Calculated properties

Compound, Space group, Functional, Remark, Total magnetic moment per atom [μB/atom], experiment
C15 LuFe2, Fd-3m, vdW-DF2, -, 1.03, "saturation moment per atom = 0.99 μB (4.2 K, saturation magnetization)"
hexagonal Zr₅Ge₃, P6₃/mcm, B3LYP, -, 0.00, -
BaEr2CuO5, Pnma, HSEsol, in its own antiferromagnetic order; 4f moments left out, 0.00, -
MnAl₂O₄ spinel, -, r2SCAN0, in its own antiferromagnetic order, 0.00, -
CsOs2O6, Fd-3m, HSE06+D3, -, 0.03, -
alpha-MnS, -, HSE, in its own antiferromagnetic order, 0.00, -
θ-Fe4Al13, C2/m, revPBE, -, 0.00, -
Ni31Si12, P321, OFR2, -, 0.00, -
spinel CdCr₂S₄, -, HSEsol, -, 0.86, saturation moment per atom = 0.86 μB (spinel)
CdCl2-type NiI2, R-3m, HSEsol, in its own antiferromagnetic order, 0.00, -
bcc Fe, -, optB88-vdW, -, 2.16, saturation moment per atom = 2.21 μB (0 K)
Mo, -, LDA, -, 0.00, -
orthorhombic CsCeCdSe₃, Cmcm, r2SCAN+rVV10, in its own antiferromagnetic order, 0.00, -
tetragonal CoSb₂O₆, P4₂/mnm, PBE+U, in its own antiferromagnetic order, 0.00, -
Na2Ti2As2O, I4/mmm, B3LYP, in its own antiferromagnetic order, 0.00, -
Ce2O3, P-3m1, GGA-PBEsol, -, 0.40, -
monoclinic LiYbW₂O₈, P2/c, B3LYP, -, 0.08, -
rhombohedral LuCo₃, R-3m, HSEsol, -, 1.14, -
GaV4S8, F-43m, MS2, -, 0.54, saturation moment per atom = 0.062 μB
FeBr2, P-3m1, GGA-PBEsol, in its own antiferromagnetic order, 0.00, "saturation moment per atom = 1.416 μB (in a saturating field, 4.2 K, magnetization above the metamagnetic transition at 3.15 T)"
hcp Sc, P63/mmc, revTPSS, -, 0.00, -
UB4, P4/mbm, AM05, -, 0.00, -
tetragonal TiAu₂, I4/mmm, HSE, -, 0.04, -
A15 Nb₃Al, Pm-3n, PBE+D3, -, 0.00, -